First-principles data

Formula & Space group & Case & experiment & Functional & Remark & Result \\
\hline
orthorhombic Ag1 As1 I1 P1 & Pmm2, orthorhombic & S dopant on an As site (SAs), sublattice concentration 1/8 & - & GGA-PBEsol & - & ΔE$_{sub}$ -0.85 eV \\
Na4BrCl3 & Pm-3m & - & - & GGA-PBEsol & - & K$_{0}$ 25 GPa \\
tetragonal Ca1 O6 Pb1 Ti2 & I$\bar{4}$2m, tetragonal & - & - & r²SCAN & - & formation energy per atom -3.00 eV per atom \\
rutile vanadium dioxide & P4$_{2}$/mnm, tetragonal & (1 0 0) surface plane, 9.1 Å slab & - & GGA-PBEsol & - & mean NN distance 1.827 Å; z$_{max}$ − z$_{min}$ of the slab's atomic positions 8.760 Å; separation of the closest pair of atoms 1.746 Å \\
tetragonal PZT 50/50 (Pb$_{2}$ZrTiO$_{6}$) & P4mm, tetragonal & N dopant on an O site (NO) (next to 1 Ti), 16.7% N substitution & - & HSE06 & - & calculated widest gap in the density of states around E$_{F}$ 1.519 eV; calculated energy separation between the highest filled and lowest empty states 0.000 eV; net μ$_{spin}$ per cell 1 Bohr magnetons; maximum site-projected spin moment 0.611 Bohr magnetons \\
triclinic C2 Ge3 Si3 Sn2 & P1, triclinic & neutral vacant C site (VC) (next to 1 Si), 30 atoms per supercell, pure elements as reference & - & GGA-PBE & - & defect formation energy -0.69 eV \\
Bi2 Ge1 Te4 & - & neutral vacant Te site (VTe) (3-fold site) in a sheet, 28 atoms per supercell, pure elements as reference & - & PET-OMat-S (machine-learned potential) & - & defect formation energy 1.37 eV \\
Ni2CuAl3 & Cmmm & - & - & GGA-PBEsol & - & volume per atom 12.1 Å³/atom \\
wurtzite InAs & P63mc & (10-10) surface, 15.1 Å film & InAs (F-43m): surface energy = 0.43 J/m² (single crystal, (110) face, indentation) & GGA-PBE & - & γ$_{surf}$ 0.39 J/m2 \\
W3MoSi8 & Cmmm & (010) surface, 3.9 Å film & - & r²SCAN & - & electronic density of states near the Fermi level (within about 0.2 eV) 0.999 states/eV per atom \\
rhombohedral Al2 Fe4 Nb1 Ta1 & R$\bar{3}$m, rhombohedral & (11$\bar{2}$0) surface plane, 10.4 Å slab & - & GGA-PBE & doubtful & γ$_{surf}$ 2.74 J/m2 \\
tetragonal ordered Si$_{0.5}$Ge$_{0.5}$C & P$\bar{4}$m2, tetragonal & B dopant on a C site (BC) (next to 4 Si), sublattice concentration 1/16 & - & r²SCAN & doubtful & net μ$_{spin}$ per cell 0.258 Bohr magnetons; maximum site-projected spin moment 0.065 Bohr magnetons \\
cubic As1 Li1 Rh2 & Fm$\bar{3}$m, cubic & (1 1 0) surface plane, 4.1 Å slab & - & GGA-PBEsol & - & E$_{vac}$ − E$_{F}$ 4.24 eV \\
monoclinic ordered Hf$_{0.75}$Zr$_{0.25}$S$_{2}$ & C2/m, monoclinic & neutral vacant Hf site (VHf) (site 2 of 2), 24-atom supercell & - & PBE+D3(BJ) & - & mean outward NN displacement Δr around the defect -0.028 Å; largest displacement magnitude among host-lattice atoms 0.072 Å \\
monoclinic Co1 Ge1 Ir1 Si1 & P2$_{1}$, monoclinic & - & - & SevenNet-0 (machine-learned potential) & - & formation energy per atom -0.43 eV per atom \\
rhombohedral Al1 Ga1 Mg3 O6 & R3m, rhombohedral & - & - & r²SCAN & - & unit cell dimension a 3.178 Å; lattice parameter c 40.70 Å \\
tetragonal Ag2 Hf1 Sc1 & P4/mmm, tetragonal & - & - & GGA-PBEsol & - & unit cell dimension a 3.287 Å; lattice parameter c 7.078 Å; volumetric mass density 9.536 g cm⁻³; mean NN distance 2.914 Å; average nearest-neighbor distance around Ag (CN = 14) 3.114 Å \\
cubic BST50 (BaSrTi$_{2}$O$_{6}$) & Fm$\bar{3}$m, cubic & - & - & rSCAN & doubtful: it includes the strain energy of another functional's geometry & mixing enthalpy with respect to I4/mcm SrTiO$_{3}$ and I4/mcm BaTiO$_{3}$ 9.046 meV/atom \\
monoclinic C5 Hf4 N1 Zr2 & Pm, monoclinic & - & - & PET-OMat-S (machine-learned potential) & - & v$_{t}$ (polycrystal) 3.990 km/s; θ$_{D}$ from the mean sound velocity 564.4 K \\
auricupride (AuCu$_{3}$) & - & (1 1 1) surface plane, 4.3 Å slab & - & GGA-PBEsol & - & electronic density of states near the Fermi level (within about 0.2 eV) 0.315 states/eV per atom \\
calcite-type AlBO3 & R-3c & Zn substituting for B, 1 in 8 & - & r²SCAN & - & ΔE$_{sub}$ 6.60 eV \\
tetragonal As2 Ru2 Sr1 & I4/mmm, tetragonal & (1 0 0) surface plane, 6.2 Å slab & - & GGA-PBEsol & - & mean NN distance 2.555 Å; z$_{max}$ − z$_{min}$ of the slab's atomic positions 4.327 Å; separation of the closest pair of atoms 2.343 Å \\
monoclinic C2 Ca1 Cd1 O6 & P2$_{1}$/c, monoclinic & - & - & MACE-MPA-0 (machine-learned potential) & doubtful: the cell and its end members may not have kept one structure & mixing enthalpy with respect to Pnma CaCO$_{3}$ and Pnma CdCO$_{3}$ 1.025 meV/atom \\
alpha-gallium trifluoride & - & Co dopant on a Ga site (CoGa), sublattice concentration 1/8 & - & GGA-PBEsol & - & net μ$_{spin}$ per cell 4 Bohr magnetons; maximum site-projected spin moment 3.114 Bohr magnetons \\
hexagonal P1 Ru1 Sc1 & P$\bar{6}$2m, hexagonal & - & - & GGA-PBE & - & formation energy per atom -1.19 eV per atom \\
Ti3CrN4 & P4/mmm & C substituting for N (next to 6 Ti), 1 in 16 & - & r²SCAN & - & electronic density of states near the Fermi level (within about 0.4 eV) 0.353 states/eV per atom; degree of spin polarisation around E$_{F}$ 1.10 %; net μ$_{spin}$ per cell 10.49 Bohr magnetons; maximum site-projected spin moment 2.700 Bohr magnetons \\
chlorargyrite (silver(I) chloride) & - & (0 0 1) surface plane, 16.8 Å slab & - & r²SCAN & doubtful: it includes the strain energy of another functional's geometry & γ$_{surf}$ 0.25 J/m2 \\
rhombohedral Cd2 Cl1 P1 & R3m, rhombohedral & (11$\bar{2}$0) surface plane, 4.3 Å slab & - & r2SCAN+D4 & - & γ$_{surf}$ 0.29 J/m2 \\
tetragonal Co1 Ni1 Si2 & P4/mmm, tetragonal & (1 1 0) surface plane, 11.8 Å slab & - & GGA-PBEsol & - & E$_{vac}$ − E$_{F}$ 4.85 eV \\
FeSe & P4/nmm & sheet, 2 layers & FeSe (P4/nmm): work function = 5.05 eV (on the (001) face, by laser photoemission, on a cleaved crystal) & LDA & doubtful & E$_{vac}$ − E$_{F}$ 4.59 eV \\
ScTaO4 & P21 & - & - & GGA-PBE & doubtful: it includes the strain energy of another functional's geometry & formation energy per atom -3.21 eV per atom \\
monoclinic B1 Ga2 P3 & Cc, monoclinic & neutral B self-interstitial ($\mathrm{B_{i}}$), 36 atoms per supercell, pure elements as reference & - & PBE+D3(BJ) & doubtful: it includes the strain energy of another functional's geometry & defect formation energy 3.55 eV \\